Simulation summary

compound  space group  system  functional  remark  result  experimental value
Sc2InAlN4  Pm, #6  -  PBE0  without LO-TO splitting  ω_max(Γ) 686 cm^-1  -
HfPdAgGa  F-43m, #216  -  PBEsol  -  formation energy from the elements -0.4 eV per atom  -
W2Mo3  R-3m, #166  -  WC  -  electronic density of states near the Fermi level (within about 0.2 eV) 0.537 states/eV per atom  -
Ru3Al2Si  P4/mmm, #123  -  HSE06  -  calculated E_g 0.0 eV  -
ScRhPtPd  Pmmm, #47  -  r²SCAN  -  electronic density of states near the Fermi level (within about 0.2 eV) 0.971 states/eV per atom; Fermi velocity averaged over the Fermi surface 3.731 10⁵ m/s; direction-averaged ω_p 5.387 eV; ⟨ρλ⟩ (orientational average) 7.599 10⁻¹⁶ Ω m²  -
Fe6SnGe  P4/mmm, #123  cell parameters taken from Fe6AlGe  PBEsol  -  calculated E_g 0.0 eV  -
NaNbS2  P63/mmc, #194  -  PBEsol  without LO-TO splitting  ω_max(Γ) 420 cm^-1  -
rock-salt NaF  Fm-3m, #225  biaxial ε_∥ = -1.5%, (111) plane  PBEsol+D3  -  elastic strain energy 1.670 meV atom⁻¹; average in-plane stress (σ_xx + σ_yy)/2 (tensile > 0) -1.435 GPa  -
F  R-3m, #166  -  rVV10  -  softest optical mode frequency at q = 0 (negative if unstable) 64.48 cm^-1  -
NaSrCaInBr6  R3, #146  -  PBEsol  -  calculated E_g 3.3 eV  -
Hg3Zn3S2Te4  P3m1, #156  -  r²SCAN  -  density ρ 6.594 g/cm³; nearest-neighbor distance averaged over all atoms 2.585 Å; cell length a 4.312 Å; lattice parameter c 21.46 Å; mean bond length between the Hg site and its 4 nearest neighbours 2.725 Å  -
GaAl4Sb3As2  R3m, #160  -  GW (G0W0 from r2SCAN)  -  calculated E_g 0.9 eV  -
CdAl4P4S  R3m, #160  -  PBEsol  -  softest optical mode frequency at q = 0 (negative if unstable) 45.83 cm^-1; orientationally averaged electronic relative permittivity ε_r,∞ 7.887; direction-averaged n(0) 2.808; optical birefringence (extraordinary minus ordinary) 0.036  -
CdZnSi2SbP3  P1  at 2 GPa  MACE-MPA-0 (machine-learned potential)  -  softest optical mode frequency at q = 0 (negative if unstable) 61.03 cm^-1  -
MnTe  Cmc21  +2.4% biaxial strain in the (100) plane  PBEsol  -  ω_max(Γ) of the simulation cell 195.5 cm^-1; largest atomic spin magnetic moment 4.162 Bohr magnetons; elastic strain energy 5.579 meV atom⁻¹; average in-plane stress (σ_xx + σ_yy)/2 (tensile > 0) 1.312 GPa  MnTe (P63/mmc): ordered moment = 4.62 μB (for Mn, at 2 K, by neutron diffraction, on a single crystal)
TiNH  F-43m, #216  cell parameters taken from ZrNH  r²SCAN  -  nearest-neighbor distance averaged over all atoms 2.169 Å; mean bond length between the Ti site and its 8 nearest neighbours 2.169 Å  -